Computed values

* orthorhombic WHf3Se8 (Pmm2): SCAN calculated energy band gap 0.00 eV
* ilmenite NaSbO3, (11-20) face, 8.0 Å thick layer: HSE06@PBE calculated energy band gap 3.71 eV [observed: bulk NaSbO3 (ilmenite, R-3): band gap 3.6 eV]
* WN (P63mc), (10-10) surface, 10.1 Å film: PBE calculated energy band gap 0.00 eV
* K2S (Fm-3m), (111) surface, 12.5 Å film: vdW-DF-cx calculated energy band gap 2.55 eV
* tetragonal LiAgO (I4/mmm): LDA calculated energy band gap 1.11 eV
* GaAlN2, slab model of the (100) surface, approximately 10 Å in thickness, {11-20}-oriented with respect to the parent hexagonal axes: PBE+D3 calculated energy band gap 2.33 eV
* orthorhombic HfGeO4 (Cmmm), (100) face, 6.6 Å thick layer: HSE06@PBE calculated energy band gap 3.18 eV
* rhombohedral NbSi3C4 (R3m), (11-20) face, 4.7 Å thick layer: r2SCAN calculated energy band gap 0.00 eV
* tetragonal MnFeNi4Pt2 (I4/mmm): PBEsol calculated energy band gap 0.00 eV
* CoP, (001) film, about 11 Å thick, with As for the outermost P: optB88-vdW calculated energy band gap 0.00 eV
* Li2Sn5 (P4/mbm), (100) surface, 5.1 Å film: r2SCAN calculated energy band gap 0.00 eV
* triclinic SiGe3N4O2 (P1): HSE06@PBE calculated energy band gap 4.86 eV
* Li3AsO4 (Pmn21): r²SCAN0 calculated energy band gap 7.40 eV
* tetragonal HfO2, (100) face, 7.1 Å thick layer: PBE calculated energy band gap 3.74 eV [observed: bulk HfO2 (phase not stated): band gap 5.8 eV]
* rhombohedral GaAlPSb (R3m), (11-20) face, 4.1 Å thick layer: HSE06@PBE calculated energy band gap 2.32 eV
* SnZrS4, freestanding sheet: HSE06 calculated energy band gap 1.12 eV
* orthorhombic MgGeN2, (010) face, 13.3 Å thick layer: PBE0@PBE calculated energy band gap 4.23 eV [observed: MgGeN2 (Pna21): band gap 4.28 eV (film, optical transmittance)]
* stishovite (SiO2) (P42/mnm), (001) surface, 4.0 Å film: HSE06@PBE calculated energy band gap 3.94 eV [observed: bulk SiO2 (P42/mnm): optical gap 8.75 eV (single crystal, 290 K, optical absorption threshold)]
* orthorhombic B3As2N (Cmc2_1): WC calculated energy band gap 1.65 eV
* orthorhombic Mg3ZnO4 (Cmmm): r2SCAN calculated energy band gap 4.21 eV
* rhombohedral TaSiC2 (R3m), (11-20) face, 6.4 Å thick layer: PBE calculated energy band gap 0.19 eV
* orthorhombic Cd2HgZnS4 (Amm2): HSE06 calculated energy band gap 1.78 eV
* monoclinic NaLi3H8O4Cl4 (C2/m): LDA calculated energy band gap 4.82 eV
* monoclinic Pd7Se2 (P2_1/c): r2SCAN calculated energy band gap 0.00 eV
* TiSiC2 (P63mc), (10-10) surface, 14.0 Å film: PBE calculated energy band gap 0.51 eV
* trigonal AuAsTe2 (P3m1), (11-20) face, 4.7 Å thick layer: PBE calculated energy band gap 0.22 eV
* ScNbSi4 (Amm2), (010) surface, 5.5 Å film: LDA calculated energy band gap 0.00 eV
* zinc-blende GaAs (F-43m): HSE06@PBE calculated energy band gap 0.85 eV [observed: band gap 1.42 eV (cubic, direct)]
* Fe3Co2Ni (P2/m): PBEsol calculated energy band gap 0.00 eV
* GeO (P4/nmm): LDA calculated energy band gap 0.94 eV
* InAlGa3Sb5 (Pm): r2SCAN calculated energy band gap 0.28 eV
* SnGeS2 (Pmc21), sheet, 3 layers: HSE06@PBE calculated energy band gap 1.41 eV